DFT results

Formula & Symmetry & experiment & Theory & Computed widest gap near the Fermi level [eV] & Computed gap between filled and empty levels [eV] & Largest spin moment on one atom [μB] \\
\hline
CoCr$_2$O$_4$ & I4$_1$/amd, #141 & CoCr2O4 (Fd-3m): band gap = 2.5 eV (single crystal, 10 K, optical conductivity onset from reflectivity) & r2SCANh & 3.014 & 3.014 & 2.873 \\